Simulation summary

At the r2SCAN+rVV10 level, a substitutional Ge impurity at the Al site in NiAs-type aluminium arsenide in P63/mmc, no. 194 (1 out of 24) shows an energy of substitution of 1.33 eV.

At the DFT-HSE06 level, the (11-20) face of rhombohedral La2CuSi in R3m, no. 160 (film 4.2 angstroms in thickness) shows a DOS within ~0.2 eV of E_F of 0.675 states/eV per atom.

According to DFT-r2SCAN, a neutral Mg interstitial in MgPtSn in F-43m (24-atom cell) has a maximum host-atom displacement of 0.141 Å.

According to DFT-PBEsol, a substitutional As impurity at the Ge site in orthorhombic Pd7InGe2 in Fmmm, no. 69 (1 out of 6) has an energy of substitution of 0.31 eV.

At the vdW-DF level, the (100) surface of Ta5W in Cmmm (13.8 Å film) shows a DOS within ~0.2 eV of E_F of 1.226 states/eV per atom.

Measurements on CoC4N6 (Pnnm) find an ordered moment of 2.67 μB (for Co, neutron powder diffraction). At the r2SCAN+rVV10 level, tetragonal Co(dca)2 in P42/mnm, no. 136 shows a maximum atom-resolved spin moment of 2.652 μB and a median optical transition energy of 6.820 eV.

At the DFT-PBEsol level, tetragonal YMnFeSi2 in I-4m2, no. 119 shows a cell volume per atom of 14.9 A^3/atom.

According to DFT-HSE06, the (100) surface of Pd5Zn2Al in I4/mmm (10.0 Å film) has a calculated VBM–CBM gap of 0.00 eV.

According to HSE12s, the (10-10) surface of TlNO2 in P3121 (6.4 Å film) (remark: doubtful: it includes the strain energy of another functional's geometry) has a surface energy σ of 0.06 J/m².

According to r2SCAN+SOC, a neutral Ge antisite on the Mg site in tetragonal MgLaRu2Ge2 in P4mm, no. 99 (cell size N_atoms = 24) has a DOS within ~0.4 eV of E_F of 0.417 states/eV per atom.

At the PBE0 level, the neutral Zn vacancy (site 1 of 3) in monoclinic ordered Mg0.5Zn0.5Se in Cm, no. 8 (cell size N_atoms = 24) shows a calculated largest gap near E_F of 1.702 eV, a cell spin magnetic moment of 1.999 μB and a maximum atom-resolved spin moment of 0.379 μB.

At the optB88-vdW level, the (110) surface of Ti5Ru4Rh in P4/mmm (8.6 Å film) shows a DOS within ~0.2 eV of E_F of 0.709 states/eV per atom.

According to DFT-PBEsol, rhombohedral LaLuGa2O6 in R32, no. 155 has a highest Γ-point phonon frequency of the simulation cell of 702.4 cm⁻¹.

At the DFT-PBEsol level, the (100) face of orthorhombic Rb2GeClBr3 in Immm, no. 71 (film 7.8 angstroms in thickness) shows a calculated VBM–CBM gap of 1.42 eV.

According to DFT-PBEsol, a substitutional Pb impurity at the In site (site 2 of 2) in monoclinic In2Ga4BP7 in Cm, no. 8 (1 out of 4) (remark: doubtful: it relaxed to a cell whose proportions differ from the given one's by over 8%) has an energy of substitution of 1.70 eV.

According to MS-PBEl, the (110) face of tetragonal LaRhP in I41md, no. 109 (film 4.3 angstroms in thickness) has a DOS within ~0.2 eV of E_F of 0.610 states/eV per atom.

At the DFT-HSE06 level, the (10-11) face of rhombohedral YLuO3 in R-3, no. 148 (film 9.3 angstroms in thickness) shows a surface energy σ of 1.76 J/m².

According to DFT-r2SCAN, the neutral Ge vacancy (site 3 of 6) in rhombohedral SnGe6 in R-3m, no. 166 (cell size N_atoms = 42) has an average outward breathing displacement of the defect's nearest neighbours of -0.252 Å and a maximum host-atom displacement of 0.382 Å.

According to DFT-PBEsol, cubic MnRhNiAl in F-43m, no. 216 has a maximum atom-resolved spin moment of 3.431 μB.

At the PET-MAD-S 1.6 (machine-learned potential) level, a two-dimensional structure of 1T-palladium diselenide (1L nanosheet) (remark: doubtful: it includes the strain energy of another functional's geometry) shows an E_f of -0.25 eV/atom.

According to DFT-PBEsol, MoMnFeAl in F-43m has a K_0 of 250 GPa.

According to DFT-HSE06, a (010) film of Ag2Cu2TeO6 (about 9 Å thick (on the ordered crystal's own axes)) (remark: not the ground state) has an ionization potential of 5.72 eV.

According to DFT-HSE06, a neutral In vacancy (site 5 of 5) in In5GaP5As in Pmm2 (24-atom cell, from the pure elements) (remark: doubtful: it includes the strain energy of another functional's geometry) has an E_f of 4.13 eV.

According to r2SCAN+SOC, hexagonal IrRhZn4Si2 in P-6m2, no. 187 has a calculated VBM–CBM gap of 0.00 eV.

At the DFT-r2SCAN level, the (101) face of tetragonal Ti4NiZn in P4/mmm, no. 123 (film 11.4 angstroms in thickness) shows a DOS within ~0.2 eV of E_F of 0.838 states/eV per atom.

At the DFT-r2SCAN level, tetragonal Sc4CS3 in I4/mmm, no. 139 shows a DOS within ~0.4 eV of E_F of 0.340 states/eV per atom, a G_H of 80.79 GPa, a Young's modulus (Voigt–Reuss–Hill average) of 195.0 GPa, a stiffness matrix element C11 of 270.1 GPa, a stiffness matrix element C12 of 38.48 GPa and a stiffness matrix element C13 of 40.87 GPa.

At the BEEF-vdW level, a substitutional Si impurity at the As site in monoclinic SrAsH in P21/m, no. 11 (1 out of 16) (remark: doubtful) shows a cell spin magnetic moment of 0.497 μB and a maximum atom-resolved spin moment of 0.104 μB.

At the rSCAN level, a substitutional Sn impurity at the Si site in tetragonal W2Si in I4/mcm, no. 140 (1 out of 8) (remark: doubtful: it includes the strain energy of another functional's geometry) shows an energy of substitution of 4.19 eV.

At the PET-OMAD-S (machine-learned potential) level, monoclinic BiSb3W2O12 in Cm, no. 8 (remark: doubtful: the cell and its end members may not have kept one structure) shows an alloy formation enthalpy from the C2/m parent compounds Bi2WO6 and Sb2WO6 of 5.304 meV/atom.

According to SevenNet-0 (machine-learned potential), monoclinic RuCuO4 in P21/c, no. 14 has a frequency of the lowest Γ-point optical mode (negative values denote imaginary frequencies) of 82.79 cm⁻¹.

At the DFT-HSE06 level, the (001) face of tetragonal Ca3Y in P4/nmm, no. 129 (film 21.5 angstroms in thickness) shows a DOS within ~0.2 eV of E_F of 0.990 states/eV per atom.

At the DFT-PBEsol level, RhPd3As8 in R-3 shows a K_0 of 135 GPa.